At the PBE level, GaSe in P6$_{3}$/mmc, no. 194 (ε$_{biax}$ = +3% in the (11$\bar{2}$0) plane) shows a volume of 22 Å³ per atom. Measurements on unstrained GaSe (P-6m2) find a volume of 24.14 Å³/atom (diffraction).
According to PW91, HfNbAlC in P-3m1 (P-3m1 order with 0% unlike pairs) has an average DOS within approximately ±0.4 eV of the Fermi level of 0.355 states/eV per atom.
At the LDA (VWN) level, purple plague (AuAl$_{2}$) in Fm$\bar{3}$m, no. 225 (uniaxially strained by -1% along [111]) shows a computed E$_{g}$ of 0.0 eV. In experiments on unstrained AuAl2 (Fm-3m), the band gap is 0 eV (a metal, no gap).
At the PBE level, B3 AlP (ε$_{biax}$ = +1.2% in the (110) plane) shows a volume of 21 Å³ per atom.
At the SevenNet-0+D3(BJ) (machine-learned potential) level, MgCdZn$_{2}$O$_{4}$ in P3m1, no. 156 (uniaxially strained by +2.25% along [11$\bar{2}$0]) shows a volume of 13 Å³ per atom.
At the PET-OMAD-S (machine-learned potential) level, InGaAl2N4 in Aem2 shows a volume of 12 Å³ per atom.
At the LDA level, MgLi$_{2}$ in Fd$\bar{3}$m, no. 227 (ε$_{biax}$ = +2% in the (001) plane) (remark: without LO-TO splitting) shows a highest Γ-point phonon frequency of 533 cm-1.
According to LDA+SOC, rock-salt GeC in Fm$\bar{3}$m, no. 225 has an average DOS within approximately ±0.2 eV of the Fermi level of 0.451 states/eV per atom and an avg. Fermi velocity v$_{F}$ of 7.079 10⁵ m/s.
At the GFN1-xTB (tight binding) level, Pb$_{4}$SnSe$_{4}$Te in R3m, no. 160 (ε$_{biax}$ = -0.75% in the (0001) plane) shows a total energy per atom referenced to zero strain of 0.765 meV atom⁻¹ and a mean in-plane normal stress in the tension-positive convention of -0.634 GPa.
At the PBEsol level, a sheet of Sn2GeSe6 (+6% biaxial strain in its plane) shows a mean nearest-neighbour (NN) spacing of 2.665 Å, a z$_{max}$ − z$_{min}$ of the atomic positions of 2.972 Å, a shortest Sn–neighbor distance in the first coordination shell of 2.770 Å and a longest center-to-vertex distance in the Sn coordination polyhedron of 2.770 Å.
At the PBE+D3(BJ) level, WMo$_{3}$S$_{4}$Se$_{4}$ in P3m1, no. 156 (ε$_{biax}$ = -2.4% in the (0001) plane) shows a strain along the (0001) plane normal of 0.917 %.
At the LDA level, PbAl$_{2}$TiO$_{6}$ in P4/mmm, no. 123 (cell parameters taken from PbAl$_{2}$HfO$_{6}$) (remark: doubtful) shows a conduction-band effective mass of 1.12 m_e.
According to PBEsol, ordered Zr$_{0.75}$Hf$_{0.25}$O$_{2}$ in P$\bar{4}$m2, no. 115 has a min. optical phonon freq. at Γ (imag. as negative) of 45.07 cm-1.
At the PBE level, Ba$_{2}$RuTaO$_{6}$ in Fm$\bar{3}$m, no. 225 shows a volume of 14 Å³ per atom.
According to PBEsol, In$_{2}$GaAlO$_{6}$ in P$\bar{6}$m2, no. 187 (ε$_{biax}$ = +2.4% in the (0001) plane) (remark: without LO-TO splitting) has a highest Γ-point phonon frequency of 734 cm-1.
At the r2SCAN level, ThCo$_{2}$H$_{2}$ in P6/mmm, no. 191 shows a ρ of 10.55 g/cm³, a mean nearest-neighbour (NN) spacing of 1.942 Å, a lattice parameter along the a axis of 4.188 Å, a lattice constant c of 3.647 Å and a ⟨d⟩ from the Co site to its 2 NNs of 1.824 Å.